{"formula": "Sn2GeSiO8", "sg": "P2/m, no. 10", "xc": "rigid-ion Morse (force field)", "remark": "without LO-TO splitting", "highest zone-center phonon [cm⁻¹]": 928}
{"formula": "HfGe2VO8", "sg": "C222, no. 21", "xc": "MACE-MPA-0 (machine-learned potential)", "remark": "without LO-TO splitting", "highest zone-center phonon [cm⁻¹]": 763}
{"formula": "In3NP2", "sg": "P3m1, no. 156", "xc": "r2SCAN meta-GGA", "remark": "without LO-TO splitting", "highest zone-center phonon [cm⁻¹]": 502}
{"formula": "delafossite ScCuO2", "sg": "R-3m", "xc": "r2SCAN+D3(BJ)", "remark": "without LO-TO splitting", "highest zone-center phonon [cm⁻¹]": 709}
{"formula": "CuCo4Ni3", "sg": "P-4m2, no. 115", "xc": "PET-OMat-S (machine-learned potential)", "remark": "without LO-TO splitting", "highest zone-center phonon [cm⁻¹]": 270}
{"formula": "CuGaS2", "sg": "P4/mmm, no. 123", "case": "-2.4% uniaxial strain parallel to [001]", "xc": "r2SCAN+rVV10", "remark": "without LO-TO splitting", "highest zone-center phonon [cm⁻¹]": 360, "experiment": "unstrained CuGaS2 (chalcopyrite, I-42d): highest zone-centre phonon 372 cm⁻¹ (Raman spectroscopy)"}
{"formula": "rock-salt MgS", "sg": "Fm-3m", "xc": "GGA-PBE", "remark": "without LO-TO splitting", "highest zone-center phonon [cm⁻¹]": 226, "experiment": "highest zone-centre phonon 240 cm⁻¹ (infrared spectroscopy)"}
{"formula": "tetragonal FeTe", "xc": "DFT-LDA", "remark": "without LO-TO splitting", "highest zone-center phonon [cm⁻¹]": 281}
{"formula": "TiHI", "sg": "P63/mmc", "xc": "SevenNet-0 (machine-learned potential)", "remark": "without LO-TO splitting", "highest zone-center phonon [cm⁻¹]": 2576}
{"formula": "YRu2Si2", "sg": "I4/mmm, no. 139", "case": "pressurized to 12 GPa", "xc": "GGA-PBE", "remark": "without LO-TO splitting", "highest zone-center phonon [cm⁻¹]": 452}
{"formula": "Fe6PtGe", "sg": "P4/mmm, no. 123", "xc": "SevenNet-l3i5 (machine-learned potential)", "remark": "doubtful: it relaxed to a cell whose proportions differ from the given one's by over 8%; without LO-TO splitting", "highest zone-center phonon [cm⁻¹]": 229}
{"formula": "CdZn3S2Se2", "sg": "P3m1, no. 156", "case": "keeping the MgZn3S2Se2 lattice", "xc": "PET-OMAD-S (machine-learned potential)", "remark": "without LO-TO splitting", "highest zone-center phonon [cm⁻¹]": 324}
{"formula": "CoAl3", "sg": "R-3m", "xc": "MACE-MPA-0 (machine-learned potential)", "remark": "without LO-TO splitting", "highest zone-center phonon [cm⁻¹]": 274}
{"formula": "hcp Ti", "xc": "GGA-PBEsol", "remark": "without LO-TO splitting", "highest zone-center phonon [cm⁻¹]": 197}
{"formula": "Cd3ZnS4", "sg": "P-43m, no. 215", "case": "+0.5% (001) biaxial strain", "xc": "GGA-PBEsol", "remark": "without LO-TO splitting", "highest zone-center phonon [cm⁻¹]": 296}
{"formula": "Co3Pt3Al2", "sg": "Fmmm", "xc": "MACE-MPA-0 (machine-learned potential)", "remark": "without LO-TO splitting", "highest zone-center phonon [cm⁻¹]": 296}
{"formula": "BiGa3Al2N6", "sg": "P3m1, no. 156", "xc": "PET-MAD-S 1.6 (machine-learned potential)", "remark": "without LO-TO splitting", "highest zone-center phonon [cm⁻¹]": 783}
{"formula": "GaAlN2", "sg": "Pmc21, no. 26", "case": "-3% uniaxial strain parallel to [010]", "xc": "r2SCAN meta-GGA", "remark": "without LO-TO splitting", "highest zone-center phonon [cm⁻¹]": 749}
{"formula": "Ca2ZnN2", "sg": "I4/mmm, no. 139", "case": "+2.4% [110] uniaxial strain, lateral dimensions fixed", "xc": "GGA-PBE", "remark": "without LO-TO splitting", "highest zone-center phonon [cm⁻¹]": 655}
{"formula": "PbCuPF", "sg": "P4/mmm", "xc": "GGA-PBE", "remark": "without LO-TO splitting", "highest zone-center phonon [cm⁻¹]": 328}
{"formula": "GaInAsSb", "sg": "R3m, no. 160", "case": "+1.5% uniaxial strain parallel to [0001]", "xc": "SevenNet-0 (machine-learned potential)", "remark": "without LO-TO splitting", "highest zone-center phonon [cm⁻¹]": 190}
{"formula": "Hf4VCr2N7", "sg": "C2/m, no. 12", "xc": "MACE-MPA-0 (machine-learned potential)", "remark": "without LO-TO splitting", "highest zone-center phonon [cm⁻¹]": 535}
{"formula": "Ti2PdZn", "sg": "P4/mmm, no. 123", "case": "+2% (001) biaxial strain", "xc": "MACE-MPA-0 (machine-learned potential)", "remark": "without LO-TO splitting", "highest zone-center phonon [cm⁻¹]": 204}
{"formula": "Ru2GeSi", "sg": "Pmn21", "xc": "PET-OMat-S (machine-learned potential)", "remark": "without LO-TO splitting", "highest zone-center phonon [cm⁻¹]": 384}
{"formula": "PbZnSe2", "sg": "R-3m, no. 166", "xc": "SevenNet-0 (machine-learned potential)", "remark": "without LO-TO splitting", "highest zone-center phonon [cm⁻¹]": 157}
{"formula": "Li3NbS4", "sg": "P-43m, no. 215", "case": "+2.25% biaxial strain in (001), no Poisson relaxation", "xc": "PET-OMat-S (machine-learned potential)", "remark": "without LO-TO splitting", "highest zone-center phonon [cm⁻¹]": 466}
{"formula": "Al2AsSb", "sg": "P3m1, no. 156", "xc": "PET-OMat-S (machine-learned potential)", "remark": "without LO-TO splitting", "highest zone-center phonon [cm⁻¹]": 344}
{"formula": "zinc-blende ZnSe", "sg": "F-43m", "xc": "GGA-PBE", "remark": "without LO-TO splitting", "highest zone-center phonon [cm⁻¹]": 196, "experiment": "highest zone-centre phonon 205 cm⁻¹ (zinc blende, powder, 300 K, Raman scattering)"}
{"formula": "Cd2SeTe", "sg": "P3m1, no. 156", "xc": "bond-order (force field)", "remark": "without LO-TO splitting", "highest zone-center phonon [cm⁻¹]": 215}
{"formula": "AlAsO4", "sg": "P3221", "xc": "SevenNet-l3i5 (machine-learned potential)", "remark": "without LO-TO splitting", "highest zone-center phonon [cm⁻¹]": 959}
{"formula": "MoPt2-type VNi2", "case": "-1% uniaxial strain parallel to [100]", "xc": "MEAM (force field)", "remark": "doubtful: it relaxed to a cell whose proportions differ from the given one's by over 8%; without LO-TO splitting", "highest zone-center phonon [cm⁻¹]": 404}
{"formula": "TaWSSe3", "sg": "P3m1, no. 156", "xc": "PBE+D3(BJ)", "remark": "without LO-TO splitting", "highest zone-center phonon [cm⁻¹]": 398}